DFT results

r²SCAN+U run on CuZn(SO4)2 (space group P21/c) finished: Neel temperature = 13 K, mean field temperature = 25 K, Curie Weiss temperature = -26 K, magnon bandwidth = 13 meV, fastest magnon speed = 8.3 km/s, slowest magnon speed = 0.79 km/s
r²SCAN+U run on calcium titanium tantalum oxide Ca2TiTaO6 (space group C2/m) finished: Neel temperature = 21 K, mean field temperature = 58 K, Curie Weiss temperature = -76 K, magnon bandwidth = 30 meV, fastest magnon speed = 20 km/s
r²SCAN+U run on CuNiPt2O6 (space group Cmmm) finished: Neel temperature = 50 K, mean field temperature = 83 K, Curie Weiss temperature = -85 K, magnon bandwidth = 46 meV, fastest magnon speed = 19 km/s, slowest magnon speed = 12 km/s
r²SCAN run on Li2NiP2S6 (space group P312) finished: Neel temperature = 20 K, mean field temperature = 24 K, Curie Weiss temperature = 6.4 K, magnon bandwidth = 8.3 meV, fastest magnon speed = 2.4 km/s
r²SCAN run on Ta-Co-Zn compound Ta2Co3Zn2 (space group R-3m) finished: Neel temperature = 226 K, mean field temperature = 281 K, Curie Weiss temperature = 115 K, magnon bandwidth = 185 meV, fastest magnon speed = 42 km/s
r²SCAN+U+rVV10 run on Rb2CrCl4F2 (space group Fmmm) finished: Neel temperature = 3.1 K, mean field temperature = 5.1 K, Curie Weiss temperature = -5.5 K, magnon bandwidth = 1.4 meV, fastest magnon speed = 1.0 km/s, slowest magnon speed = 0.19 km/s
r²SCAN+U+rVV10 run on C3H9Cl3MnN2O2 (space group Pca21) finished: Neel temperature = 4.3 K, mean field temperature = 33 K, Curie Weiss temperature = -33 K, magnon bandwidth = 3.4 meV, fastest magnon speed = 2.3 km/s
r²SCAN run on thallium lead ruthenium fluoride Tl2PbRuF8 (space group P2/m) finished: Neel temperature = 6.8 K, mean field temperature = 12 K, Curie Weiss temperature = -12 K, magnon bandwidth = 3.3 meV, fastest magnon speed = 2.8 km/s, slowest magnon speed = 0.60 km/s
r²SCAN+U run on K2CdNiF6 (space group Fm-3m) finished: Neel temperature = 3.3 K, mean field temperature = 8.1 K, Curie Weiss temperature = -22 K, magnon bandwidth = 4.0 meV, fastest magnon speed = 2.5 km/s, slowest magnon speed = 0.57 km/s
r²SCAN run on platinum rhodium tin oxide PtRhSnO6 (space group P42nm) (remark: Some of its fitted couplings may be false, so none of these values can be relied on) finished: Neel temperature = 31 K, mean field temperature = 47 K, Curie Weiss temperature = 43 K, magnon bandwidth = 39 meV, fastest magnon speed = 4.0 km/s, slowest magnon speed = 1.5 km/s
r²SCAN+U run on CoP2O7 (space group P-1) (remark: Some of its fitted couplings may be false, so none of these values can be relied on) finished: Neel temperature = 8.7 K, mean field temperature = 12 K, Curie Weiss temperature = 2.2 K, magnon bandwidth = 11 meV, fastest magnon speed = 2.8 km/s, slowest magnon speed = 0.97 km/s
r²SCAN+U run on NaFeF3 (space group Pnma) finished: Neel temperature = 70 K, mean field temperature = 98 K, Curie Weiss temperature = -100 K, magnon bandwidth = 13 meV, fastest magnon speed = 4.5 km/s; vs measured: Néel temperature 90 K (from the magnetic susceptibility, on a powder), Curie-Weiss temperature -124 K (from the magnetic susceptibility, on a powder)
r²SCAN run on Ag2NiTi2Se6 (space group P-31m) finished: Neel temperature = 54 K, mean field temperature = 67 K, Curie Weiss temperature = 18 K, magnon bandwidth = 23 meV, fastest magnon speed = 7.0 km/s
r²SCAN+U run on iron tantalum molybdenum oxide FeTaMoO6 (space group P42nm) finished: Neel temperature = 82 K, mean field temperature = 141 K, Curie Weiss temperature = -20 K, magnon bandwidth = 76 meV, fastest magnon speed = 6.0 km/s, slowest magnon speed = 3.2 km/s
r²SCAN+rVV10 run on lead technetium chloride PbTcCl6 (space group C2/m) finished: Neel temperature = 37 K, mean field temperature = 52 K, Curie Weiss temperature = -58 K, magnon bandwidth = 9.2 meV, fastest magnon speed = 6.8 km/s, slowest magnon speed = 3.2 km/s
r²SCAN run on zinc indium chromium selenide ZnInCrSe4 (space group Imma) finished: Neel temperature = 61 K, mean field temperature = 117 K, Curie Weiss temperature = 42 K, magnon bandwidth = 40 meV, fastest magnon speed = 5.4 km/s, slowest magnon speed = 2.2 km/s